First-principles data

Q: What does AM05 give for Zr6Zn2P (#189)?
A: The atomic volume is 19.2 Å^3/atom.

Q: What does DFT-PBEsol give for Cu2As (#225)?
A: The atomic volume is 14.8 Å^3/atom.
As measured, Cu2As (P4/nmm) has a volume of 14.21 Å³/atom (diffraction).

Q: What does DFT-PBEsol give for LaNbO4 (#14)?
A: The atomic volume is 14.0 Å^3/atom.
Measurements on LaNbO4 (C2/c) find a volume of 13.85 Å³/atom (diffraction).

Task: estimate the DFT (r2SCAN) result for Tl4H2SeSBr2 (Pm).
Answer: atomic volume 27.8 Å^3/atom

Task: estimate the DFT-PBEsol result for ordered SrSe0.75S0.25 (#221).
Answer: atomic volume 29.1 Å^3/atom

Task: estimate the DFT (r2SCAN) result for BaZnGa2Al (#119).
Answer: atomic volume 22.1 Å^3/atom

Task: estimate the HSE06+D3 result for CuC2N3 (Cmcm) (-1% biaxial strain in the (010) plane).
Answer: atomic volume 14.5 Å^3/atom

Task: estimate the DFT-PBEsol result for layered hexagonal MgMoN2 (pressurized to 12 GPa).
Answer: atomic volume 9.2 Å^3/atom
Experimentally, MgMoN2 (P63/mmc) at ambient pressure has a volume of 9.68 Å³/atom (298 K, diffraction).

Task: estimate the DFT-PBEsol result for ordered Ba0.5Ca0.5Si2 (#164).
Answer: atomic volume 22.4 Å^3/atom

Q: What does DFT (r2SCAN) give for LiHg2TlSe2S2 (C2)?
A: The atomic volume is 26.6 Å^3/atom.

Q: What does DFT (LDA) give for Ba2AlNbO6 (#225) (pressurized to 6 GPa)?
A: The atomic volume is 11.9 Å^3/atom.

Q: What does OFR2 give for NiSi2 (Fm-3m)?
A: The atomic volume is 13.0 Å^3/atom.
Experiment gives it a volume of 13.17 Å³/atom (diffraction).